We ran r²SCAN+rVV10 on Ga2B2N3As (P3m1, #156) (at p = 6 GPa) and found that its volume is 11.2 Å³ per atom.
We ran SG4 on Ir3Al (I4/mcm, #140) (-1% biaxial strain parallel to (001)) and found that its volume is 13.7 Å³ per atom.
We ran DFT-LDA on ordered GeSe0.25Te0.75 (Pm, #6) ([100] axis strained uniaxially by -0.8%) and found that its volume is 24.4 Å³ per atom.
When C6H13ClN2 (Cmc21, #36) (at p = 2 GPa) is calculated with r²SCAN+D4, the volume is 7.2 Å³ per atom. As measured, C6H13ClN2 (Cmc21) at ambient pressure has a volume of 8.37 Å³/atom (120 K, diffraction).
We ran optB88-vdW on TiTa3SSe7 (Pm, #6) and found that its volume is 22.4 Å³ per atom.
We ran r²SCAN+D3(BJ)-ATM on ordered MgHfSb0.5As0.5 (Cmcm, #63) (+0.5% biaxial strain parallel to (001)) and found that its volume is 21.4 Å³ per atom.
We ran SevenNet-l3i5 (machine-learned potential) on MgIr2Sn2 (P4/nmm, #129) and found that its volume is 20.7 Å³ per atom.
When Rb2PdPtO4 (C2, #5) (C2-type ordering) is calculated with SevenNet-0 (machine-learned potential), the volume is 22.6 Å³ per atom.
When BaV2O5 (C2/m, #12) is calculated with r²SCAN, the volume is 12.1 Å³ per atom.
When Zr4CoPt3Ge4 (Pm, #6) is calculated with r²SCAN, the volume is 16.7 Å³ per atom.
When tetragonal SrZrO3 (I4/mcm) (at 3 GPa) is calculated with HSE, the volume is 13.6 Å³ per atom. Experiment gives SrZrO3 (Pnma) at ambient pressure a volume of 13.79 Å³/atom (diffraction).
When BiF3 (P63/mmc, #194) is calculated with PET-OMAD-S (machine-learned potential), the volume is 12.8 Å³ per atom. In the lab, BiF3 (Fm-3m) shows a volume of 12.09 Å³/atom (295 K, diffraction).
When InNbO4 (P-1, #2) is calculated with GGA-PBEsol, the volume is 11.5 Å³ per atom. In the lab, InNbO4 (P2/c) shows a volume of 11.96 Å³/atom (diffraction).
When BaCoS2O8 (R-3, #148) is calculated with r²SCAN, the volume is 12.6 Å³ per atom.
We ran SevenNet-l3i5 (machine-learned potential) on Ba2PtNiZn6 (Fm-3m) and found that its volume is 22.9 Å³ per atom.
When Mn2N (P63/mmc, #194) is calculated with optB88-vdW, the volume is 8.8 Å³ per atom.